Mo (Im-3m) | r2SCAN+D3 | sound velocity, longitudinal: 6.66 km s⁻¹ | shear wave velocity: 3.57 km s⁻¹ | Debye temp.: 475 K; vs observed: longitudinal speed of sound = 6250 m/s (bcc), transverse speed of sound = 3350 m/s (298 K), Debye temperature = 423 K (compiled low-temperature limit)
orthorhombic Sb2Se3 (Pnma) | revPBE+D3 | sound velocity, longitudinal: 3.22 km s⁻¹ | shear wave velocity: 1.82 km s⁻¹ | Debye temp.: 203 K; vs observed: Debye temperature = 240 K (orthorhombic)
hcp Re (P63/mmc) | LDA | sound velocity, longitudinal: 5.56 km s⁻¹ | shear wave velocity: 3.00 km s⁻¹ | Debye temp.: 410 K; vs observed: longitudinal speed of sound = 5.3 km/s (polycrystal), transverse speed of sound = 2.93 km/s (hcp), Debye temperature = 430 K (compiled low-temperature limit)
DyCuGe (P63mc) | rVV10 | sound velocity, longitudinal: 4.32 km s⁻¹ | shear wave velocity: 2.50 km s⁻¹ | Debye temp.: 305 K